DFT results

PBE0@PBE run on SiGeC2 (P-4m2, No. 115) finished: computed energy band gap = 2.95 eV
HSE06@PBE run on GeSi7 (Cmm2), (010) surface, 9.5 Å film, hydrogen-capped finished: computed energy band gap = 1.31 eV
HSE06@PBE run on Na2LiBi3S6 (C2/m, No. 12) finished: computed energy band gap = 2.07 eV
optB88-vdW run on AlGa3P4 (P-43m) finished: computed energy band gap = 1.60 eV
DFT-r2SCAN run on Ga2Al3P5(0 1 0) surface (Cm, No. 8), 5.8 Å film finished: computed energy band gap = 0.74 eV
DFT-HSE06 run on NbTaV2Se8 (P-1, No. 2) finished: computed energy band gap = 0.00 eV
DFT-HSE06 run on MnWO4(0 0 1) surface (P2/c, No. 13), 10.0 Å film finished: computed energy band gap = 2.66 eV
HSE06@PBE run on ilmenite-type MgGeO3 (R-3), (11-20) surface, 9.8 Å film finished: computed energy band gap = 4.53 eV [observed: bulk MgGeO3 (Pbca): optical gap = 5.68 eV (polycrystal, 295 K, diffuse reflectance)]
DFT-PBEsol run on FeNi2Br6 (C2/m), sheet, 2 layers finished: computed energy band gap = 0.00 eV
DFT (LDA) run on InAlAsSb(11-20) surface (R3m, No. 160), 7.8 Å film finished: computed energy band gap = 0.00 eV
DFT-r2SCAN run on W5Mo2(1 0 0) surface (Fmmm, No. 69), 4.8 Å film finished: computed energy band gap = 0.00 eV
DFT-PBEsol run on C40 HfSn2(0001) surface, 10.1 Å film finished: computed energy band gap = 0.00 eV
DFT-r2SCAN run on Ti3MoSi2C6(1 0 0) surface (C2, No. 5), 14.5 Å film finished: computed energy band gap = 0.00 eV
revPBE+D3(BJ) run on In2Ga2AlP5(11-20) surface (R3m, No. 160), 4.0 Å film finished: computed energy band gap = 2.01 eV
WC run on Ta2S5(0 1 0) surface (Pmmn, No. 59), 15.0 Å film finished: computed energy band gap = 0.00 eV
HSE06@PBE run on InGa3O6 (R3, No. 146) finished: computed energy band gap = 3.77 eV [observed: In0.5Ga1.5O3 (alloy, monoclinic beta-Ga2O3 type (dominant), C2/m): band gap = 4.55 eV (film)]
DFT (LDA) run on orthorhombic SnSe (Pnma, No. 62), two-dimensional (2D) nanosheet, 3 layers finished: computed energy band gap = 0.75 eV [observed: SnSe (alpha phase monolayer, staggered black-phosphorus type, Pnma): band gap = 2.12 eV (monolayer, film, 4.2 K, scanning tunneling spectroscopy)]
DFT (LDA) run on Te5Se(1 0 0) surface (C2, No. 5), 11.7 Å film finished: computed energy band gap = 0.47 eV
DFT-PBEsol run on Cu3Sn, film, in (0001) orientation,, about 9 Å thick, with Rh for the outermost Sn finished: computed energy band gap = 0.00 eV
DFT-r2SCAN run on NiSi(0 1 0) surface (Pmmn, No. 59), 4.9 Å film finished: computed energy band gap = 0.00 eV [observed: bulk NiSi (Pnma): band gap = 0 eV (metallic, no gap)]
DFT-PBEsol run on MgBe2N2 (P-3m1) finished: computed energy band gap = 4.00 eV
rVV10 run on GeBi2Te4 (R-3m, No. 166), two-dimensional (2D) nanosheet, 2 layers finished: computed energy band gap = 0.61 eV [observed: bulk GeBi2Te4 (R-3m): band gap = 0.2 eV]
DFT-HSE06 run on MnZnBr4 (P2/m, No. 10), two-dimensional (2D) nanosheet, 1 layer finished: computed energy band gap = 3.73 eV
r²SCAN+D3(BJ) run on Janus SnSSe (P3m1), sheet, 2 layers finished: computed energy band gap = 1.10 eV [observed: SnSSe (alloy, P-3m1): band gap = 1.59 eV (nanostructure, diffuse reflectance)]
HSE06@PBE run on beta-Si3N4(0001) surface (P6_3/m, No. 176), 5.9 Å film finished: computed energy band gap = 3.73 eV [observed: bulk Si3N4 (amorphous): band gap = 5.0 eV (298 K)]
PBE0 run on tetragonal PbTiO3 (P4mm) finished: computed energy band gap = 3.96 eV
PBE+D3(BJ) run on Sn2SSe3 (P-3m1, No. 164), two-dimensional (2D) nanosheet, 2 layers finished: computed energy band gap = 0.72 eV
DFT (LDA) run on Cd4STeSe2 (Pm, No. 6) finished: computed energy band gap = 0.30 eV
HSE06@PBE run on rutile ZnF2 (P42/mnm), (001) surface, 4.8 Å film finished: computed energy band gap = 6.15 eV [observed: bulk ZnF2 (P42/mnm): band gap = 7.0 eV]
HSE06@PBE run on KBiS2 (R-3m), (10-10) surface, 7.2 Å film finished: computed energy band gap = 1.05 eV [observed: bulk KBiS2 (R-3m): band gap = 1.55 eV (powder, diffuse reflectance)]
DFT-PBE run on SiGe3N4O2 (P1, No. 1) finished: computed energy band gap = 3.09 eV
r²SCAN+D3(BJ) run on Sb2S3 (Pnma, No. 62), two-dimensional (2D) nanosheet, 2 layers finished: computed energy band gap = 1.43 eV [observed: bulk Sb2S3 (orthorhombic, Pnma): band gap = 1.7 eV (300 K)]